PBEsol run on Hg3SeTe2 in No. 119 finished: lowest zone-center optical phonon frequency (negative if imaginary) = 18.34 cm⁻¹
HSE06 run on ZrNbSiC in P-6m2 finished: DOS within ~0.2 eV of EF = 0.399 states/eV per atom
PET-OMAD-S (machine-learned potential) run on Cs2Na2SeTe in P4mm finished: mean atomic volume = 36 A^3/atom
TM run on cubic perovskite strontium ferrate(IV) in No. 221, +1.5% uniaxial strain along [001] finished: net magnetic moment μ = 0.7 μ_B/atom; vs expt.: unstrained SrFeO3 (Pm-3m): saturation moment per atom = 0.7 μB (in a saturating field, 4 K, pulsed-field magnetization along [111])
HSE06 run on Hf2TaW3 in No. 123, on the lattice of TaNb2W3 finished: lowest zone-center optical phonon frequency (negative if imaginary) = 58.92 cm⁻¹
SevenNet-0 (machine-learned potential) run on Fe5Hf in No. 65 (remark: doubtful: it relaxed to a cell whose proportions differ from the given one's by over 8%) finished: mean atomic volume = 13 A^3/atom
TM run on GaMg4Zn in No. 123 finished: E_f = 0.0 eV/atom
r²SCAN run on GeSr4Te5 in No. 139, on the lattice of Sr4SnTe5 finished: lowest zone-center optical phonon frequency (negative if imaginary) = -139.7 cm⁻¹, average ε∞ = 9.390, long-wavelength index of refraction (isotropic average) = 3.064